At the HSE06 level, the (11-20) surface of TlGaPAs [R3m] (6.2 Å film) shows a calculated band gap of 0.95 eV.

According to optB86b-vdW, L12 Cu3Au [Pm-3m] has a calculated band gap of 0.00 eV. When it is measured, the band gap is 0 eV (a metal, no gap).

According to GLLB-SC, a sheet of 2H-SnS2 [P-3m1] (4 layers) has a calculated band gap of 2.58 eV. Measurements on SnS2 (P-3m1) find a band gap of 2.27 eV (monolayer).

At the HSEsol level, Al₆P₃Sb₂As [Pm] shows a calculated band gap of 1.29 eV.

According to optB88-vdW, GeSiO₄(110) [C222₁] (10.2 Å thin film) has a calculated band gap of 3.88 eV.

According to PBE, the (110) surface of GeSiC2 [I-42d] (9.5 Å film, hydrogen-capped) has a calculated band gap of 2.18 eV.

According to WC, BaSrZrTiO₆ [F4̄3m] has a calculated band gap of 2.42 eV.

According to PBEsol, Zn₆SeTe₅(100) [C2] (6.4 Å thin film) has a calculated band gap of 1.54 eV.

At the HSEsol level, Ca₄PSbO [I4mm] shows a calculated band gap of 1.86 eV.

According to LDA, a 2D sheet of In₂Ga₄Se₃S₃ [Cm] (2L) has a calculated band gap of 1.33 eV.

At the HSE06 level, the (11-20) surface of CdHgSTe [P3m1] (4.4 Å film) shows a calculated band gap of 2.67 eV.

At the PBEsol level, HfCoSi(110) [F4̄3m] (10.1 Å thin film) shows a calculated band gap of 0.00 eV.

According to B3LYP, TiC2O6 [C222] has a calculated band gap of 4.55 eV.

According to PBEsol, the (11-20) surface of CdZn3O4 [P3m1] (6.6 Å film) has a calculated band gap of 1.11 eV. When CdZn3O4 (alloy, P63mc) is measured, the band gap is 2.46 eV (film, near-band-edge luminescence).

At the PBE level, Ta₃Nb₃P₂N₄ [P1] shows a calculated band gap of 0.00 eV.

At the PBEsol level, Ti₂CuAl(110) [Pmmm] (9.2 Å thin film) shows a calculated band gap of 0.00 eV.

According to WC, the (111) surface of LuGa3 [Pm-3m] (9.6 Å film) has a calculated band gap of 0.00 eV. In the lab, bulk LuGa3 (Pm-3m) shows a band gap of 0 eV (a metal, no gap).

According to PBE0, Hf₂NiPtGe₂ [P4̄m2] has a calculated band gap of 1.33 eV.

At the HSE06 level, CdZn₄Te₅ [I4̄m2] shows a calculated band gap of 1.81 eV.

At the PBEsol level, the (11-20) surface of wurtzite BeTe [P63mc] (8.0 Å film) shows a calculated band gap of 2.36 eV. Experimentally, bulk BeTe (F-43m) has a band gap of 2.8 eV.

At the r2SCAN+rVV10 level, the (11-20) surface of CrN [P-6m2] (6.7 Å film) shows a calculated band gap of 0.00 eV.

At the PBEsol level, a 2D sheet of HfTaSe₂Te₂ [Pm] (2L) shows a calculated band gap of 0.00 eV.

According to SCAN, TiGe₂O₆ [C2] has a calculated band gap of 4.53 eV.

At the HSEsol level, Cd₃Zn₂S₃TeSe [P1] shows a calculated band gap of 1.75 eV.

At the optB88-vdW level, RuIr₂NiSi₈ [Cmmm] shows a calculated band gap of 0.00 eV.

According to HSE06@PBE, the (110) surface of BeZnO2 [I-42d] (4.5 Å film) has a calculated band gap of 4.56 eV.

According to AM05, SnSi₁₁ [Pmm2] (remark: doubtful: the gap is so narrow that the bands may be crossed or inverted) has a calculated band gap of 0.14 eV.

At the HSE06+D3(BJ) level, a 2D sheet of Sb₄Se₃Te₃ [C2/m] (1-layer-thick film) shows a calculated band gap of 0.95 eV. Experimentally, bulk Sb2Se1.5Te1.5 (alloy) has an optical gap of 0.09 eV (optical properties).

According to HSE06@PBE, a (100) slab of CsCNS (thickness ≈ 8 Å, O substituted for the outermost S) has a calculated band gap of 5.17 eV.

According to PBE0@PBE, MoSeTe [P6₃mc] has a calculated band gap of 1.69 eV.

At the r2SCAN level, AlBN₂ [Cm] shows a calculated band gap of 2.78 eV.

At the PBEsol level, Al₂O₃(112̄0) [R3m] (4.5 Å thin film) shows a calculated band gap of 2.89 eV. Experiment gives bulk Al2O3 (phase not stated) a band gap of 9.1 eV (single crystal, from linear temperature dependence to 0 K, VUV reflectance).